First-principles data

Zn<sub>8</sub>IrMg<sub>3</sub> (P3m1), neutral Zn antisite on the Mg site (next to 1 Ir, 3 Mg and 12 Zn), 36-atom simulation cell, with respect to the elemental phases | DFT (LDA) (remark: doubtful: it includes the strain energy of another functional's geometry) | formation energy 1.10 eV
AlCu<sub>2</sub>AgSc<sub>4</sub> (R-3m), neutral vacancy on the Al sublattice, supercell size: 32 atoms | DFT-PBEsol | density of states within about 0.4 eV of the Fermi level 0.916 states/eV per atom
AgIn2SbTe2 (Cmc21) | PET-MAD-S 1.6+D3(BJ) (machine-learned potential) | formation energy -0.21 eV per atom
Ga2AlBAs4 (Cm), (010) surface, 3.8 Å film | HISS | electron affinity 3.58 eV
Al<sub>2</sub>AgTi (I-4m2), neutral Ag antisite on the Al site (site 1 of 2), 36-atom simulation cell, with respect to the elemental phases | DFT-HSE06 (remark: doubtful: it includes the strain energy of another functional's geometry) | formation energy 1.11 eV
eulytine (Bi<sub>4</sub>Si<sub>3</sub>O<sub>12</sub>) | DFT-PBEsol | computed widest gap near the Fermi level 3.956 eV | computed gap between filled and empty levels 3.956 eV [measured: optical gap 4.35 eV (single crystal, transmission cut-off wavelength)]
GaSc<sub>4</sub>YN<sub>6</sub> (P2/m), neutral vacancy on the N sublattice (site 4 of 4), 24-atom simulation cell, with respect to the elemental phases | DFT-r2SCAN | formation energy 4.37 eV
AgBaP (P6<sub>3</sub>/mmc), (11-20) surface plane, thickness t = 6.6 Å | DFT-r2SCAN | computed smallest direct gap 0.387 eV